Calculated properties

[r2SCAN] Ir1 Ni7 [Fm-3m], +3% uniaxial strain along [001]: net spin moment = 0.73 μB/atom
[HSE06] Ga1 Ir2 Mn2 Si1 Ti2 [C222], spins up-up-down: net spin moment = 0.11 μB/atom
[LDA] Re1 Se2 Te2 V1 [P-6m2]: net spin moment = 0.12 μB/atom
[rVV10+SOC] CdI2-type FeBr2, spins parallel: net spin moment = 1.33 μB/atom [measured: FeBr2 (P-3m1): saturation moment per atom 1.416 μB (in a saturating field, 4.2 K, magnetization above the metamagnetic transition at 3.15 T)]
[HSE06] Co2 Ru1 Si2 [R3m]: net spin moment = 0.40 μB/atom
[rVV10] S2 Se2 V1 W1 [P-6m2]: net spin moment = 0.13 μB/atom
[HSE06+D3(BJ)] Hf1 Se8 V2 Zr1 [P2/m], at 2 GPa: net spin moment = 0.17 μB/atom
[PBEsol] Fe6 Ge1 Mn1 [P-6m2], +3.6% uniaxial strain along [11-20] (remark: doubtful): net spin moment = 0.82 μB/atom
[r2SCAN] Ni1 O3 Se1 [Pnma] (remark: not the ground state): net spin moment = 0.40 μB/atom
[PBEsol] Br3 Cl3 Fr2 Ni2 [R-3m], on the lattice of Fr2Pd2Br3Cl3: net spin moment = 0.08 μB/atom
[r2SCAN] F6 Ti1 Y1 [Fm-3m], +1% biaxial strain in the (110) plane, other dimensions held: net spin moment = 0.12 μB/atom
[HSE06] layered perovskite Rb2NiF4, spins parallel: net spin moment = 0.29 μB/atom
[PBEsol] MnRu2Zn [R-3m]: net spin moment = 0.00 μB/atom
[SOGGA11] Nd1 O6 Ru1 Sr2 [Fm-3m] (remark: doubtful): net spin moment = 0.04 μB/atom
[r2SCAN] Ga1 Nd1 O3 [Pm-3m]: net spin moment = 0.60 μB/atom
[WC] Mn1 Pd1 [P4/mmm], at 6 GPa (remark: not the ground state): net spin moment = 2.17 μB/atom
[PBEsol+SOC] Sc3CoPb3Ge2 [P-62m]: net spin moment = 0.08 μB/atom
[r2SCAN] 3C-BaRuO3, at 12 GPa: net spin moment = 0.42 μB/atom [measured: BaRuO3 (3C cubic perovskite, Pm-3m) at ambient pressure: saturation moment per atom 0.16 μB]
[HSE06] Co1 F4 Rb2 [I4/mmm], +2% uniaxial strain along [110], other dimensions held: net spin moment = 0.43 μB/atom
[PBEsol] In1 Nd4 S1 Te2 [I4/mmm], on the lattice of La4InTe2S: net spin moment = 1.79 μB/atom
[WC] Ga1 Mn1 Pd2 [Fm-3m]: net spin moment = 1.05 μB/atom
[PBEsol] Fe1 Ge1 Mn1 [Pmmn], +1.6% biaxial strain in the (001) plane: net spin moment = 1.60 μB/atom
[LDA+U] cubic PbVO3, on the lattice of BaVO3: net spin moment = 0.20 μB/atom
[HSE06] H4CrNBr3 [P63]: net spin moment = 0.44 μB/atom
[LDA] Co2 Mn2 Ti1 Zr1 [Pc] (remark: doubtful: the cells may be in different spin or electronic states, so their differences needn't come from the stated change): net spin moment = 0.02 μB/atom
[LDA] TiTaFeIr [F-43m]: net spin moment = 0.36 μB/atom
[WC] Ge1 Mn1 Te4 Tl2 [I-42m]: net spin moment = 0.00 μB/atom
[r2SCAN] Al3 Co1 Ir2 [P4/mmm]: net spin moment = 0.07 μB/atom
[HSE06] FeCo2Ni [I-4m2]: net spin moment = 1.87 μB/atom
[HSE06] Cr1 O3 Si1 [Pmma] (remark: not the ground state): net spin moment = 0.80 μB/atom
[LDA+U] F5 Mn1 Tl2 [P4/mmm]: net spin moment = 0.50 μB/atom
[LDA] Pd3 V1 [Pm-3m], spins parallel: net spin moment = 0.30 μB/atom